## CoPdO2 delafossite
optB86b-vdW results
mean atomic volume: 10.3 A^3/atom

## chalcopyrite AgAlTe2
DFT-LDA results
mean atomic volume: 29.0 A^3/atom
lab value: volume = 29.31 Å³/atom (diffraction)

## alpha-MnAs (P63/mmc)
GGA-PBE results
mean atomic volume: 16.0 A^3/atom
lab value: MnAs (Pnma): volume = 16.73 Å³/atom (diffraction)

## trigonal Pd2In3 (P-3m1)
B3LYP results
mean atomic volume: 21.4 A^3/atom

## cubic Fe2MnSi (Fm-3m)
AM05 results
mean atomic volume: 10.5 A^3/atom
lab value: volume = 10.92 Å³/atom (diffraction)

## monoclinic Na2Ti3O7 (P2_1/m)
r2SCAN meta-GGA results
mean atomic volume: 12.1 A^3/atom
lab value: volume = 12.16 Å³/atom (diffraction)

## monoclinic SrHI3O9 (P2_1/c)
BLYP results
remark: it relaxed far from the starting structure
mean atomic volume: 17.3 A^3/atom

## hcp Mg
vdW-DF-cx results
mean atomic volume: 23.0 A^3/atom
lab value: volume = 23.79 Å³/atom (diffraction)

## rhombohedral Na3Li(SO4)2·6H2O (R3c)
r2SCANh results
mean atomic volume: 9.4 A^3/atom

## AuCu3-type YPd3
MACE-MPA-0 (a learned potential that was trained on PBE), at its own relaxed structure and not DFT's results
mean atomic volume: 18.1 A^3/atom
lab value: volume = 16.83 Å³/atom (diffraction)

## B2 IrAl
PET-MAD (a learned potential that was trained on r2SCAN), at its own relaxed structure and not DFT's results
mean atomic volume: 13.5 A^3/atom

## celestine (SrSO4) (Pnma)
HSEsol results
mean atomic volume: 12.5 A^3/atom
lab value: volume = 12.79 Å³/atom (diffraction)

## Li2ZnGe (F-43m)
r2SCANh results
mean atomic volume: 14.1 A^3/atom
lab value: volume = 14.28 Å³/atom (diffraction)

## monoclinic AuSe (C2/m)
AM05 results
mean atomic volume: 24.9 A^3/atom
lab value: volume = 23.02 Å³/atom (diffraction)

## chalcopyrite CdGeP2 (I-42d)
RPBE results
mean atomic volume: 23.8 A^3/atom
lab value: volume = 22.15 Å³/atom (diffraction)

## cotunnite-type SrH2 (Pnma)
PET-OMATPES (a learned potential that was trained on r2SCAN), at its own relaxed structure and not DFT's results
mean atomic volume: 14.9 A^3/atom
lab value: volume = 14.93 Å³/atom (293 K, diffraction)

## B2 ZrCo (Pm-3m)
PBE+D3 results
mean atomic volume: 15.7 A^3/atom
lab value: volume = 16.29 Å³/atom (diffraction)

## LBO (LiB3O5)
vdW-DF3-opt2 results
mean atomic volume: 8.9 A^3/atom
lab value: volume = 8.97 Å³/atom (248 K, diffraction)

## CdCl2 (R-3m)
RPBE results
remark: it relaxed far from the starting structure
mean atomic volume: 33.1 A^3/atom
lab value: volume = 24.94 Å³/atom (diffraction)

## hexagonal Sc2Al (P6_3/mmc)
vdW-DF3-opt2 results
mean atomic volume: 20.8 A^3/atom

## TbB4 (P4/mbm)
HSEsol results
mean atomic volume: 10.0 A^3/atom
lab value: volume = 10.22 Å³/atom (diffraction)

## tetragonal Fe3P (I-4)
r2SCAN, at 300 K with vibrations results
mean atomic volume: 11.5 A^3/atom

## orpiment (As2S3)
optB88-vdW results
mean atomic volume: 23.8 A^3/atom
lab value: volume = 23.14 Å³/atom (diffraction)

## perite (PbBiO2Cl)
rev-vdW-DF2 results
mean atomic volume: 19.7 A^3/atom
lab value: volume = 19.49 Å³/atom (diffraction)

## trigonal FeBr2 (P-3m1)
r2SCAN+rVV10 results
mean atomic volume: 24.9 A^3/atom
lab value: volume = 25.63 Å³/atom (293 K, diffraction)

## orthorhombic LiFePO4 (Pnma)
DFT-LDA results
mean atomic volume: 9.7 A^3/atom
lab value: volume = 10.39 Å³/atom (293 K, diffraction)

## rutile GeO2 (P42/mnm)
revPBE results
mean atomic volume: 9.9 A^3/atom
lab value: volume = 9.21 Å³/atom (diffraction)

## A15 Zr3Au
HSEsol results
mean atomic volume: 20.3 A^3/atom
lab value: volume = 20.64 Å³/atom (diffraction)

## Zr5Ge3 (P63/mcm)
rVV10 results
mean atomic volume: 20.3 A^3/atom

## orthorhombic In2Te3 (Imm2)
vdW-DF2 results
mean atomic volume: 41.3 A^3/atom
lab value: In2Te3 (F-43m): volume = 35.18 Å³/atom (diffraction)

## ZrCl4 (P2/c)
r2SCAN0 results
mean atomic volume: 29.6 A^3/atom
lab value: volume = 27.82 Å³/atom (diffraction)

## orthorhombic SiP
OFR2 results
mean atomic volume: 21.0 A^3/atom
lab value: volume = 20.64 Å³/atom (293 K, diffraction)